We ran PET-OMAD-S+D3(BJ) (machine-learned potential) on Bi$_2$Sb$_2$STe$_2$Se$_3$ (Pm, #6) and found that its bulk modulus B is 45 GPa.
When the (001) surface of Ta2NbSi6 (C222) (19.7 Å film) is calculated with DFT-PBEsol, the surface formation energy is 2.7 J m⁻².
We ran PBE+D3(BJ) on a sheet of 3R-MoS2 (R3m) (2 layers) (remark: doubtful) and found that its IP is 5.4 eV. Experiment gives MoS2 (2H monolayer, P63/mmc) an ionisation energy of 6.02 eV (monolayer, UPS).
When MgZnHf$_4$N$_6$I$_2$ (I4/mmm, #139) is calculated with r²SCAN+SOC (remark: doubtful: it includes the strain energy of another functional's geometry), the formation energy from the elements is -1.3 eV/atom.
We ran PBEsol+D3(BJ) on a two-dimensional structure of AuBr (P4$_2$/ncm, #138) (thickness of 2 layers) and found that its electron affinity χ is 3.6 eV.
When a Sb atom occupying a Se lattice site (Sb$_\text{Se}$) (site 2 of 2) in In$_4$TeSe$_2$S (P3m1, #156) (1/8 substitution) is calculated with r²SCAN+D3(BJ) (remark: doubtful: the moment doesn't fit the electron count, so bands are partly filled on this k-mesh), the theoretical energy gap between occupied and unoccupied states is 0.000 eV.
We ran DFT-PBE on a F atom occupying a N lattice site (F$_\text{N}$) in rock-salt ZrN (1/16 substitution) and found that its ΔE$_{sub}$ is 0.2 eV.
When SnGeO$_4$ (Cmmm, #65) is calculated with PBEsol+D3(BJ)-ATM, the theoretical largest eigenvalue gap in the neighborhood of the Fermi level is 1.075 eV and the theoretical energy gap between occupied and unoccupied states is 1.075 eV.
When a neutral vacancy on the O sublattice (V$_\text{O}$) (next to 1 Zn) in ZnTlGaO$_4$ (R3m, #160) (pure-element reservoirs, 28-atom supercell) is calculated with SevenNet-0 (machine-learned potential), the defect formation energy is 2.4 eV.
We ran SevenNet-l3i5 (machine-learned potential) on LiGeNbO$_5$ (Pnma, #62) and found that its V/N is 13 Å3/atom. Measurements on it find a volume of 12.18 Å³/atom (diffraction).
When the Nb$_2$WVO$_8$(010) surface (Cmm2, #35) (10.2 Å thin film) is calculated with DFT-PBEsol (remark: not the ground state), the net magnetization is 0.2 μB per atom.
When a Pb substitutional (Pb$_\text{Nb}$) in bcc Nb (1/32 substitution) is calculated with DFT-PBE, the a-axis lattice constant is 3.317 Å, the ⟨d⟩ from the doped site to its 8 NNs is 2.956 Å and the lattice volume change on a per-atom basis is 0.882 %.